Na$_3$InBr$_6$ [P-31c]
functional: r2SCAN+rVV10
mean Bader charge (Na): 0.88 e
mean Bader charge (In): 1.54 e
mean Bader charge (Br): -0.69 e

Sr$_2$Mg$_4$AlSn$_3$ [P-4m2]
functional: DFT-r2SCAN
field gradient Vzz (Sr): 2.04 ×10²¹ V/m²
field gradient's asymmetry (Sr): 0.53
quadrupole coupling size (Sr): 15.0 MHz
highest NQR line (Sr): 2.45 MHz
field gradient Vzz (Al): -3.55 ×10²¹ V/m²
field gradient's asymmetry (Al): 0.00

CaAu4Zn2Ga [R-3m]
functional: DFT-r2SCAN
width of hyperbolic range: 0.00 eV
mean interband ε2 from 800 to 2500 nm: 43

Sr$_2$HfMoO$_6$ [P2$_1$/c]
functional: r2SCAN+U
quadrupole coupling size (Hf): 1009 MHz
highest NQR line (Hf): 211 MHz
field gradient Vzz (Mo): -12.4 ×10²¹ V/m²
field gradient's asymmetry (Mo): 0.18
quadrupole coupling size (Mo): 6.59 MHz
highest NQR line (Mo): 1.96 MHz

MgAg3Sn2 [Cmcm]
functional: DFT-r2SCAN
theoretical band gap with spin-orbit coupling: 0.00 eV

Li(N2H4)(BH4) [Cc]
functional: r2SCAN+rVV10
elastic constant (C11): 34.7 GPa
elastic constant (C12): 8.0 GPa
elastic constant (C13): 12.6 GPa
elastic constant (C22): 28.4 GPa
elastic constant (C23): 13.3 GPa
elastic constant (C33): 22.6 GPa

Ni$_6$CuGa$_5$ [Cmmm]
functional: DFT-r2SCAN
nearest neighbours (Ni–Ga): 2.43 Å
nearest neighbours (Ni–Cu): 2.50 Å

La$_2$PdPt$_4$As$_3$ [P-4m2]
functional: DFT-r2SCAN
interband ε2 (3 eV): 12
interband ε2 (5 eV): 8.1

C12H8INO2 [Fdd2]
functional: DFT-HSE06
theoretical least direct gap: 2.69 eV
theoretical band gap with spin-orbit coupling: 2.50 eV
theoretical least direct gap with spin-orbit coupling: 2.65 eV

MnIr4Al3 [I4/mmm]
functional: DFT-r2SCAN
electrons per atom (filled shells, Mn 3d): 5.5
band centre from the Fermi level (filled shells, Mn 3d): -3.03 eV
electrons per atom (filled shells, Ir 5d): 8.2
band centre from the Fermi level (filled shells, Ir 5d): -3.60 eV
electrons per atom (filled shells, Al 3p): 2.2
band centre from the Fermi level (filled shells, Al 3p): -5.05 eV

Zr$_3$Cu$_4$P$_2$ [P-62m]
functional: DFT-r2SCAN
mean interband ε2 from 800 to 2500 nm: 24

RhCu$_5$ [Cmmm]
functional: DFT-r2SCAN
interband ε2 (0.5 eV): 78
interband ε2 (0.75 eV): 35
interband ε2 (1 eV): 30
interband ε2 (1.25 eV): 43
interband ε2 (1.5 eV): 38
interband ε2 (2 eV): 21

Zr$_3$WMn$_8$ [P1]
functional: DFT-r2SCAN
plasma frequency: 1.50 eV
rms Fermi velocity: 1.44 ×10⁵ m/s
resistivity times mean free path: 34.2 ×10⁻¹⁶ Ω m²
lowest plasma frequency: 1.35 eV
highest plasma frequency: 1.67 eV
resistivity times mean free path along best axis: 27.3 ×10⁻¹⁶ Ω m²

Sc2TiAlO [P4/mmm]
functional: DFT-r2SCAN
elastic constant (C11): 204 GPa
elastic constant (C12): 48.6 GPa
elastic constant (C13): 76.9 GPa
elastic constant (C33): 234 GPa
elastic constant (C44): 77.5 GPa
elastic constant (C66): 65.0 GPa

La$_2$Y$_3$Se$_4$ [Immm]
functional: r2SCAN+rVV10
electrons per atom (filled shells, La 5d): 2.2
band centre from the Fermi level (filled shells, La 5d): -2.23 eV
electrons per atom (filled shells, La 4f): 0.2
band centre from the Fermi level (filled shells, La 4f): -2.03 eV
electrons per atom (filled shells, Y 4d): 2.1
electrons per atom (filled shells, Se 4p): 4.5

monoclinic Cu2MgSiTe3S [Cm]
functional: r2SCAN+rVV10
elastic constant (C44): 33.2 GPa
elastic constant (C55): 33.8 GPa
elastic constant (C66): 15.6 GPa
elastic constant (C15): -0.2 GPa
elastic constant (C25): 0.0 GPa
elastic constant (C35): -1.2 GPa

CaPtSn$_2$ [P2$_1$/m]
functional: DFT-r2SCAN
colour CIELAB (L*): 75
colour CIELAB (a*): -5
colour CIELAB (b*): 1
colour CIELAB (C*): 5

Y$_3$Ir$_3$Si$_2$ [Pnma]
functional: DFT-r2SCAN
mean Bader charge (Y): 1.71 e
mean Bader charge (Ir): -2.08 e
mean Bader charge (Si): 0.55 e

ScZrPdAu [Pmm2]
functional: DFT-r2SCAN
plasma frequency: 3.61 eV
rms Fermi velocity: 3.67 ×10⁵ m/s
resistivity times mean free path: 15.2 ×10⁻¹⁶ Ω m²
lowest plasma frequency: 2.58 eV
highest plasma frequency: 4.56 eV
resistivity times mean free path along best axis: 10.4 ×10⁻¹⁶ Ω m²

Ti$_4$MnRh [P4/mmm]
functional: DFT-r2SCAN
volume: 15.0 Å³/atom

YAg$_6$O$_8$Cl [Fm-3m]
functional: DFT-r2SCAN
interband ε2 (0.5 eV): 7.6
interband ε2 (0.75 eV): 5.9
interband ε2 (1 eV): 4.2
interband ε2 (1.25 eV): 2.5
interband ε2 (1.5 eV): 3.0
interband ε2 (2 eV): 4.3

Fr$_2$Mn$_3$Cl$_8$ [C2/m]
functional: r2SCAN+U+rVV10
mean Bader basin volume (Fr): 43.0 Å³
mean Bader basin volume (Mn): 11.5 Å³
mean Bader basin volume (Cl): 31.7 Å³

CaCuAs$_2$ [Pnma]
functional: DFT-r2SCAN
mean Bader basin volume (Ca): 13.7 Å³
mean Bader basin volume (Cu): 13.3 Å³
mean Bader basin volume (As): 26.3 Å³

CaLaGa$_3$O$_7$ [Cmm2]
functional: DFT-r2SCAN
mean electron effective mass: 0.42 m_e

CaY3Au2 [Pmc21]
functional: DFT-r2SCAN
shear modulus: 21.9 GPa
Young's modulus: 58.7 GPa
Poisson ratio: 0.34
density: 7.21 g/cm³
hydrostatic bulk modulus: 59.7 GPa
universal anisotropy index: 0.44

La$_5$Ge$_3$Se [P6$_3$/mcm]
functional: DFT-r2SCAN
electrons per atom (filled shells, Ge 4p): 3.0
band centre from the Fermi level (filled shells, Ge 4p): -1.50 eV
electrons per atom (filled shells, Se 4p): 4.3
band centre from the Fermi level (filled shells, Se 4p): -4.06 eV

Ni$_7$AsP$_2$ [I4/mmm]
functional: DFT-r2SCAN
nearest neighbours (Ni–P): 2.21 Å
nearest neighbours (Ni–As): 2.52 Å
nearest neighbours (Ni–Ni): 2.52 Å

KCuPdSe$_5$ [P2$_1$/m]
functional: DFT-r2SCAN
theoretical band gap: 1.15 eV

CdBeO$_2$ [Pna2$_1$]
functional: r2SCAN shifted to the HSE06 gap
refractive index at long wavelengths: 1.97
electronic permittivity: 3.87
refractive index at 589 nm: 2.03
birefringence at long wavelengths: 0.051
birefringence at 589 nm: 0.062
Abbe number: 18

RbMnThS$_4$ [P-1]
functional: r2SCAN+rVV10 shifted to the HSE06 gap
theoretical onset above band gap: 0.06 eV
onset of direct absorption at 10 per μm: 2.10 eV
direct absorption at 589 nm: 10 per μm
efficiency of an ideal solar cell 0.5 μm thick by direct absorption: 29.5 %

ZnCr$_2$Se$_4$ [Fd-3m]
functional: r2SCAN + SOC
spin magnetisation: 0.48 T
measured: saturation moment per atom = 0.82 μB (spinel, in a saturating field, 5 K, magnetometry)

Sc$_2$RuGe$_2$ [C2/m]
functional: DFT-r2SCAN
volume: 18.0 Å³/atom